First-principles data

## Mn4CrNb5 [P4/mmm]
PET-OMat-S (machine-learned potential) results
bulk modulus B: 205 GPa

## Pd2PTe3 [P-3m1], on the lattice of Pd2AsTe3
PBEsol results
bulk modulus B: 54 GPa

## Sn2NiPd2Au [P3m1]
PET-OMat-S (machine-learned potential) results
bulk modulus B: 123 GPa

## Sc4GeSe3 [Cmmm]
HSE06 results
bulk modulus B: 85 GPa

## TaCl3Br [C2/m]
rVV10 results
bulk modulus B: 21 GPa

## Cd3SbCl3 [Pm-3m], on the lattice of Cd3SbBr3
PBEsol results
bulk modulus B: 34 GPa

## SnRb2Br2I2 [I4/mmm]
PET-OMAD-S (machine-learned potential) results
bulk modulus B: 13 GPa

## BiLa4SbSe2 [P2/m]
PBEsol results
bulk modulus B: 65 GPa

## ZnCu2MgO4 [C2]
SevenNet-l3i5 (machine-learned potential) results
bulk modulus B: 118 GPa

## CdSbAs [P3m1]
r²SCAN results
bulk modulus B: 48 GPa

## Ru5Ti3 [Cmmm]
MACE-MPA-0 (machine-learned potential) results
bulk modulus B: 246 GPa

## Al8Pt4IrAg [P2/m]
r²SCAN results
bulk modulus B: 167 GPa

## WLi4O5 [I4]
HSE06 results
bulk modulus B: 64 GPa

## AuSi [P63/mmc]
optB88-vdW results
bulk modulus B: 100 GPa

## Co2Nb [C2/m]
PET-OMat-S (machine-learned potential) results
bulk modulus B: 206 GPa

## NiTiSc [Pnma]
r²SCAN results
bulk modulus B: 113 GPa

## SnSe2 [R-3m], on the lattice of ZrSe2
HSE06+D3 results
bulk modulus B: 27 GPa

## CdCa2O3 [P-3m1], on the lattice of Ca2MgO3
PBEsol results
bulk modulus B: 187 GPa

## Zr2N2O [I4/mmm]
SevenNet-l3i5+D3(BJ) (machine-learned potential) results
bulk modulus B: 146 GPa

## GaAlTa4 [Cmmm]
PET-OMat-S (machine-learned potential) results
bulk modulus B: 169 GPa

## SrCu2Ga2 [P4/nmm]
r²SCAN results
bulk modulus B: 70 GPa

## Al4HgAs4S [R3m]
PET-OMAD-S (machine-learned potential) results
bulk modulus B: 66 GPa

## SnZrS4 [C2/m]
rev-vdW-DF2 results
bulk modulus B: 34 GPa

## TiSe2 [R-3m]
rev-vdW-DF2 results
bulk modulus B: 34 GPa

## AlCoRuMo [Pmmm]
r²SCAN results
bulk modulus B: 229 GPa

## BaTiS3 [Pm-3m]
r²SCAN results
bulk modulus B: 80 GPa
measured: BaTiS3 (P63/mmc): bulk modulus = 55.4 GPa (powder, synchrotron XRD in a diamond anvil cell)

## AlIr2Sc [Fm-3m], on the lattice of ScIr2Cd
PET-MAD-S 1.6 (machine-learned potential) results
bulk modulus B: 138 GPa

## In2ZnTa [P4/mmm]
MACE-MPA-0 (machine-learned potential) results
bulk modulus B: 114 GPa

## PtRuSc2 [Fm-3m]
PET-MAD-S 1.6 (machine-learned potential) results
bulk modulus B: 140 GPa

## Heusler LuNi2Sn [Fm-3m], on the lattice of UNi2Sn
PBEsol results
bulk modulus B: 115 GPa

## Al2GaSe3 [C2/m]
SevenNet-0+D3(BJ) (machine-learned potential) results
bulk modulus B: 22 GPa

## FePt8 [I4/mmm]
EAM (force field) results
bulk modulus B: 285 GPa